Simulation summary

PBEsol run on MgSe2 (Pnnm, No. 58) (remark: without LO-TO splitting) finished: maximum zone-center phonon frequency (no LO-TO splitting) = 273 1/cm
PBEsol run on Ba3SnS4 (Pmm2, No. 25), under 4 GPa finished: calculated lowest direct bandgap = 1.220 eV
rVV10 run on W2TiMoSe8 (Pmm2, No. 25) finished: minimum optical phonon frequency ω_min at the Γ point (imaginary modes negative) = 20.55 1/cm
PBEsol run on LaInTe2 (R3m) (remark: doubtful) finished: average high-frequency dielectric constant = 12.30, static refractive index n(0) averaged over directions = 3.508
PBEsol run on ZnPd5As (P4/mmm), on the lattice of MgPd5As finished: minimum optical phonon frequency ω_min at the Γ point (imaginary modes negative) = 84.75 1/cm
HSE06 run on CoPtBr6 (R-3, No. 148) finished: max. atomic spin moment ms = 2.693 μB
HSE06 run on K2CaH3F (Immm, No. 71), under biaxial strain of +0.5% in the (001) plane (remark: without LO-TO splitting) finished: maximum zone-center phonon frequency (no LO-TO splitting) = 1225 1/cm
r2SCAN run on VTa2W3 (P4/mmm, No. 123) finished: ρλ figure of merit for c-axis transport = 8.086 10⁻¹⁶ Ω m²
PBEsol run on Pt2Cu5Ni (I4/mmm, No. 139), under biaxial strain of -2% in the (100) plane finished: cell volume per atom = 12.0 Å^3/atom
HSE06 run on In2AlP2Bi (P-3m1) finished: DOS within ~0.2 eV of EF = 0.286 states/eV per atom
HSE06 run on ε-tantalum nitride (P-62m, No. 189), under biaxial strain of +1.6% in the (0001) plane (remark: without LO-TO splitting) finished: maximum zone-center phonon frequency (no LO-TO splitting) = 673 1/cm
PET-OMat-S (machine-learned potential) run on ZrTiSn2C4 (P3m1) finished: K0 = 131 GPa
GAM run on Nb3Co4Zn (R-3m, No. 166) (remark: doubtful: it includes the strain energy of another functional's geometry) finished: ΔEf = 0.00 eV per atom
LDA run on TiPt2SSe5 (P3m1) finished: calculated energy gap = 0.00 eV
HSE06+D3(BJ) run on TiF (R-3m) finished: DOS within ~0.2 eV of EF = 0.202 states/eV per atom, Fermi-surface average of vF = 1.364 10⁵ m/s
LDA run on tetragonal tin monoxide finished: cell volume per atom = 16.4 Å^3/atom [experiment: volume 17.48 Å³/atom (diffraction)]
r2SCAN run on hafnium oxide (HfO2) (Pa-3, No. 205), in the RuO2 lattice (remark: without LO-TO splitting) finished: maximum zone-center phonon frequency (no LO-TO splitting) = 888 1/cm [experiment: unstrained HfO2 (P21/c): highest zone-centre phonon 773 cm⁻¹ (Raman scattering)]
PBEsol run on Ti4PAsBiSb (P2/m, No. 10) finished: cell volume per atom = 18.6 Å^3/atom
mBJ run on barium telluride (BaTe) (Pm-3m, No. 221), (001) biaxial strain, ε∥ = -1.5%, ε⊥ = 0 finished: calculated lowest direct bandgap = 1.709 eV
PBEsol run on ordered Mg0.5Zn0.5O (P-4m2, No. 115) finished: cell volume per atom = 11.8 Å^3/atom
PBEsol run on B19 WIr, under biaxial strain of +1.6% in the (001) plane finished: minimum optical phonon frequency ω_min at the Γ point (imaginary modes negative) = 85.48 1/cm
PBEsol run on Fr2MnI2Cl4 (I4/mmm), +1% biaxial strain in the (001) plane, other dimensions held finished: max. atomic spin moment ms = 2.913 μB, energy difference ΔE with respect to the unstrained lattice = 0.675 meV atom⁻¹, average of the two in-plane principal stresses (tension taken as positive) = 0.327 GPa
HSE06 run on Mg4ZnCd3In4 (P-43m) finished: cell volume per atom = 24.6 Å^3/atom
PBEsol run on SrPt3Ag2 (P6/mmm) finished: C33 = 268.2 GPa, C44 = 48.38 GPa, direction-averaged Drude plasma frequency = 4.244 eV, in-plane Drude plasma frequency = 4.354 eV, ħω_p,c = 4.014 eV, ρ × λ (directional average) = 17.96 10⁻¹⁶ Ω m²